Simulation summary

[DFT-LDA] SeSn (P2_1/m), ultrathin sheet, 4 monolayers (remark: doubtful: the cells may differ in a second way, such as a distortion that only some of them made, so their differences needn't come from the stated change): ionization potential = 4.5 eV [experimental value: SeSn (orthorhombic (GeS-type, Pnma)): ionisation energy = 4.92 eV ((100) face, XPS secondary cut-off)]